- cubic BaF₂ (space group Fm3̄m), ε_biax = -2% in the (110) plane: PW91 calculated smallest direct gap 6.865 eV; vs measured: unstrained BaF2 (Fm-3m): smallest direct gap 11.0 eV (far-UV reflectance)
- LaBeSbO (space group P4/nmm): B3LYP calculated smallest direct gap 1.650 eV
- Ba₃Hf₂O₉Zr (space group P4/mmm), ε_[001] = +1.5%, uniaxial: revPBE calculated smallest direct gap 3.590 eV
- BN (space group P6̄m2): PBE0@PBE calculated smallest direct gap 6.559 eV; vs measured: BN (hexagonal (layered), P63/mmc): smallest direct gap 6.42 eV (film, 300 K, photocurrent excitation spectroscopy)
- 3R-MoTe2 (space group R3m): GW (G₀W₀@PBEsol) calculated smallest direct gap 1.304 eV; vs measured: MoTe2 (P63/mmc): smallest direct gap 1.03 eV (room-temperature photoluminescence)
- GeSi2N4 (space group Imma), -1.6% biaxial strain in the (001) plane: PBEsol calculated smallest direct gap 1.885 eV
- ScAlO3 (space group R3c), on the lattice of ScGaO3: r2SCAN calculated smallest direct gap 5.141 eV
- NaNbO₆Sb₂ (space group P4mm): GW (G₀W₀@PBE) calculated smallest direct gap 1.884 eV
- GeSi5N8 (space group I-4), +0.8% biaxial strain in the (001) plane: LDA calculated smallest direct gap 3.758 eV
- Hf2Zr3O10 (space group C2/m), +4.5% shear strain between [001] and [010]: PBE0@PBE calculated smallest direct gap 6.289 eV
- O₂Sn (space group C222₁): vdW-DF-cx calculated smallest direct gap 1.944 eV; vs measured: O2Sn (P42/mnm): band gap 3.6 eV (bulk)
- InGaP2 (space group P3m1), +1.6% uniaxial strain along [0001], other dimensions held: PBE0@PBE calculated smallest direct gap 2.265 eV; vs measured: unstrained InGaP2 (alloy, F-43m): band gap 1.9 eV (295 K)